Calculations on orthorhombic Rb2InGaH4 [Amm2] with r2SCAN+D4 (remark: doubtful) yield a mean electronic relative permittivity of 5.437 and a long-wavelength refractive index (mean over directions) of 2.332.

Calculations on triclinic SrCaCl2Br2 [P-1] with DFT-PBEsol yield a mean electronic relative permittivity of 3.189 and a long-wavelength refractive index (mean over directions) of 1.786.

With DFT-PBEsol, we obtain for triclinic MgZnCdO3 [P1] (remark: doubtful) a mean electronic relative permittivity of 4.873 and a long-wavelength refractive index (mean over directions) of 2.208.

Calculations on orthorhombic Mg2GeO4 [Imma] with HLE16 yield a mean electronic relative permittivity of 2.854 and a long-wavelength refractive index (mean over directions) of 1.689. Measurements on Mg2GeO4 (Fd-3m) find a refractive index of 1.769 (powder, at 589 nm, grain immersion in white light).

Calculations on trigonal BaSr2As2 [P-3m1] with DFT (r2SCAN) yield a mean electronic relative permittivity of 6.470 and a long-wavelength refractive index (mean over directions) of 2.544.

Calculations on tetragonal RbKAu4P2 [I-4] with DFT-PBEsol (remark: doubtful) yield a mean electronic relative permittivity of 13.12 and a long-wavelength refractive index (mean over directions) of 3.622.

Calculations on α-ZnP2 [P43212] (-2.25% [001] uniaxial strain, lateral dimensions fixed) with r2SCAN+D3(BJ) yield a mean electronic relative permittivity of 9.081 and a long-wavelength refractive index (mean over directions) of 3.014. Experiment gives unstrained ZnP2 (P41212) a refractive index of 3.28 (single crystal, at 632.8 nm, in the basal plane, 293 K).

Calculations on RbK3Zn2As2H2 [Pm] with EV93 yield a mean electronic relative permittivity of 5.123 and a long-wavelength refractive index (mean over directions) of 2.264.